First-principles data

GW (G0W0 from PBE) gives SiGe in P3m1, no. 156 (+2% uniaxial strain along [0001]) a calculated smallest direct gap of 1.477 eV.
HSE06@PBE predicts that MgSiP2O8 in Amm2 has a calculated smallest direct gap of 5.728 eV.
GGA-PBE gives GeC5Si2 in Cm, no. 8 a calculated smallest direct gap of 1.730 eV.
PBE+SOC predicts that RbKCl2 in P4/mmm (-2.4% uniaxial strain along [001]) has a calculated smallest direct gap of 4.990 eV.
rev-vdW-DF2 gives frohbergite (FeTe2) (remark: doubtful: the gap is so narrow that the bands may be crossed or inverted) a calculated smallest direct gap of 0.604 eV.
PBE0 gives HfZr3O8 in Pmmm (at 6 GPa) a calculated smallest direct gap of 5.848 eV.
r²SCAN predicts that SnGeSb4Se8 in Cm (+3% biaxial strain in the (010) plane, other dimensions held) has a calculated smallest direct gap of 0.575 eV.
revPBE predicts that SnTiO3 in Amm2, no. 38 has a calculated smallest direct gap of 1.911 eV.
HSE06@PBE gives InAl3P2As2 in Pmm2, no. 25 a calculated smallest direct gap of 2.018 eV.
When GaP0.5As0.5 (alloy, F-43m) is measured, the smallest direct gap is 2.04 eV (polycrystal, 1e+17 carriers per cm³, 300 K, electroreflectance). GW (G0W0 from PBE) gives Ga2PAs in P3m1 a calculated smallest direct gap of 1.458 eV.
HSE06@PBE gives CaZn3O4 in Cm, no. 8 a calculated smallest direct gap of 3.067 eV.
HSE predicts that Ge2SbAsTe5 in P3m1, no. 156 (remark: doubtful: the step to a band edge, which was taken from another method's bands, may not hold here) has a calculated smallest direct gap of 0.422 eV.
r²SCAN predicts that SnSiGe2 in I-42d, no. 122 (+3% biaxial strain in the (001) plane) has a calculated smallest direct gap of 0.305 eV.
PBE+D3(BJ) gives BiSb3Se4Te2 in Pm, no. 6 (-3% biaxial strain in the (001) plane) a calculated smallest direct gap of 0.329 eV.
WC gives NaCu3O2 in R-3m, no. 166 (at 10 GPa) a calculated smallest direct gap of 1.424 eV.
Experiment gives unstrained LuN (Fm-3m) a smallest direct gap of 1.6 eV (optical interband edge). GGA-PBEsol gives NaCl-type LuN (+0.8% biaxial strain in the (001) plane) (remark: doubtful: the gap is so narrow that the bands may be crossed or inverted) a calculated smallest direct gap of 0.619 eV.